Computed values

When InAlP2 [P-4m2] is calculated with hybrid DFT (HSE06), the theoretical band-gap energy is 2.16 eV. In the lab, Al0.5In0.5P (alloy, F-43m) shows a smallest direct gap of 2.69 eV (film, 5 K). We ran DFT (LDA) on Ti2Ru3Sn [P-3m1] and found that its theoretical band-gap energy is 0.27 eV. When Mg2SeTe [P4/mmm] is calculated with hybrid DFT (HSE06), the theoretical band-gap energy is 1.41 eV. When LiAuS [Cmme] is calculated with DD-PBE0+SOC, the theoretical band-gap energy is 2.14 eV. We ran GW (G₀W₀@r²SCAN) on BaPb3Ga4O10 [P1] and found that its theoretical band-gap energy is 3.78 eV. We ran DFT (LDA) on In3GaTeS3 [Pm] (remark: doubtful: it relaxed to a cell whose proportions differ from the given one's by over 8%) and found that its theoretical band-gap energy is 0.55 eV. We ran HSEsol on Cu4PtAl5 [P4/mmm] (same cell size and shape as Ir4PtAl5) and found that its theoretical band-gap energy is 0.00 eV. We ran hybrid DFT (HSE06) on LaO2 [Amm2] and found that its theoretical band-gap energy is 4.28 eV.